Calculated properties

At the r2SCAN level, AuCu2GeTe4 (Aem2) shows a calculated density of 6.866 g/cm^3, an average nearest-neighbor distance ⟨dNN⟩ of 2.580 Å, a lattice parameter a of 8.462 Å, a lattice parameter b of 8.473 Å and a cell parameter along the c axis of 12.24 Å.

According to LAK, hcp Al (P63/mmc) (+1.8% shear strain between [0001] and [11-20]) (remark: doubtful: the k-mesh, or the interpolation on it, may be too coarse) has an energy relative to the unstrained structure of 0.737 meV per atom and a shear stress τ of 0.658 GPa.

At the PBE0 level, SrCaTeO₅ (Cm, monoclinic) shows a calculated lowest direct band-gap energy E_dir of 5.210 eV.

According to PET-OMat-S (machine-learned potential), Pt₂CoNiAl₆ (Pm, monoclinic) (+3% equibiaxial strain in (001)) has an energy relative to the unstrained structure of 19.84 meV per atom and an average in-plane stress (tensile positive) of 6.800 GPa.

At the r2SCAN+rVV10 level, CoMn₂NbO₆ (P1, triclinic) shows a hole effective mass mh* harmonically averaged over directions of 2.924 m₀ and a largest on-site spin moment of 4.177 Bohr magnetons.

According to LDA, CrPt₃ (P6₃/mmc, hexagonal) (UUDD spin arrangement) has a total magnetic moment per atom of 0.0 μB per atom. Experiment gives Cr0.25Pt0.75 (Pm-3m) a saturation moment per atom of 0.63 μB (spontaneous magnetization).

According to MACE-MPA-0 (machine-learned potential), La2Co2Si (R-3m) has a minimum optical phonon frequency ω_min at the Γ point (imaginary modes negative) of 59.49 cm-1.

According to MACE-MPA-0 (machine-learned potential), Y6OsO12 (R-3) (remark: without LO-TO splitting) has a highest-frequency Γ mode without LO–TO splitting of 688 cm-1.

According to v2-sregTM, RaSr₂PdO₅ (Immm, orthorhombic) (ε_[010] = -1.6%, uniaxial) has an electronic density of states near the Fermi level (within about 0.2 eV) of 0.260 states/eV per atom.

At the PBEsol+SOC level, Fe₂PdPtTe₈ (C2/m, monoclinic) shows a total magnetic moment per atom of 0.1 μB per atom.

According to PBEsol, Zr₃Ge (Pm3̄n, cubic) has a calculated density of 7.260 g/cm^3, an average nearest-neighbor distance ⟨dNN⟩ of 2.785 Å, a lattice parameter a of 5.411 Å and a mean distance between the zirconium site and the 14 closest atoms of 3.144 Å.

According to RS-DDH, Pb₂TiO₄ (I4/mmm, tetragonal) (under 3 GPa pressure) has a calculated lowest direct band-gap energy E_dir of 2.470 eV.

According to HSE06@PBE, lithium metagermanate (Cmc2₁, orthorhombic) has a calculated lowest direct band-gap energy E_dir of 5.599 eV. In the lab, it shows an optical gap of 6.0 eV.

According to HISS, tritungsten carbide (Pnma, orthorhombic) (using the Cr₃C cell parameters) has an electronic density of states near the Fermi level (within about 0.4 eV) of 0.285 states/eV per atom.

According to r2SCAN, YSc₆InN₈ (C2/m, monoclinic) (+3% equibiaxial strain in (001)) has a distance from indium to the furthest atom in its first coordination sphere of 2.464 Å and a lattice strain perpendicular to the (001) planes of -1.554 %.

At the r2SCAN+rVV10 level, carbon disulfide (P4₂/mnm, tetragonal) (under 2 GPa pressure) shows an electron effective mass m* of 0.86 m₀.

According to RS-DDH, ZnO2 (Pa-3) (-3% uniaxial strain along [111]) has a calculated lowest direct band-gap energy E_dir of 5.294 eV.

According to MACE-MPA-0+D3(BJ) (machine-learned potential), SrCa₂Al₄O₉ (R32, rhombohedral) has a bulk modulus K of 162 GPa.

According to PBEsol, FeSn2 (I4/mcm) has an electronic density of states near the Fermi level (within about 0.2 eV) of 0.535 states/eV per atom, a spin polarization around the Fermi energy of -25.45 %, a largest on-site spin moment of 1.576 Bohr magnetons, a magnetocrystalline anisotropy energy (positive for an easy axis) of -0.247 meV per atom, a uniaxial magnetocrystalline anisotropy constant Ku (positive for easy axis) of -2.185 MJ/m³ and an orbital magnetic moment of the most magnetic element of 0.039 Bohr magnetons. In experiments on FeSn2 (I4/mcm), the ordered moment is 1.6 μB (tetragonal, for Fe, neutron diffraction).

At the PBEsol level, Hf₅WZn₂ (I4/mmm, tetragonal) (remark: doubtful: it relaxed to a cell whose proportions differ from the given one's by over 8%) shows an E_form of 0.0 eV/atom.

At the WC level, MgHg₃Se₂Te₂ (Cmm2, orthorhombic) shows an E_form of -0.4 eV/atom.

According to r2SCAN+rVV10, CdGeIn₂O₅ (P3m1, trigonal) has an E_form of -1.4 eV/atom.

At the PBEsol+DMFT level, CoPtNi5 (R3m) shows a largest screened d-shell local moment in the paramagnetic phase of 1.307 Bohr magnetons, a maximum equal-time d-shell moment of 1.791 Bohr magnetons and a quasiparticle mass renormalisation of 2.622.

According to HSE06, Y₃GaSe₄S₂ (P1, triclinic) has a calculated Eg of 2.5 eV.

According to PBEsol, Mn₃Co₄Ge (Cmcm, orthorhombic) (remark: doubtful: it relaxed to a cell whose proportions differ from the given one's by over 8%) has a total magnetic moment per atom of 1.6 μB per atom.

According to r2SCAN, TiCu2Al (P63/mmc) (-1.5% biaxial strain in the (0001) plane) has a lattice strain perpendicular to the (0001) planes of 0.901 %.

According to optB88-vdW, TiMoMn4 (F-43m) has an electronic density of states near the Fermi level (within about 0.2 eV) of 1.616 states/eV per atom.

At the SevenNet-0 (machine-learned potential) level, Mg₂ZnS₂Te (P3m1, trigonal) shows a volume per atom of 20 Å^3/atom.

According to HSEsol, Cu₄Hf₂Se₅S (Pm, monoclinic) has a calculated lowest direct band-gap energy E_dir of 1.206 eV and a median energy of optical transitions of 4.189 eV.

At the WC level, Fe2Ir3 (C2/m) (spins up-up-down) shows an electronic density of states near the Fermi level (within about 0.4 eV) of 1.126 states/eV per atom, a spin polarization around the Fermi energy of -5.83 %, a largest on-site spin moment of 2.502 Bohr magnetons and a total energy with respect to the ferromagnetically initialised state of -13.23 meV per Fe atom.

According to PBEsol, KHgTlCl₆ (P312, trigonal) has an electron effective mass m* of 0.68 m₀.

According to r2SCAN, W₇Co₆ (R3̄m, rhombohedral) (+1.2% equibiaxial strain in (101̄0)) has a volume per atom of 13 Å^3/atom.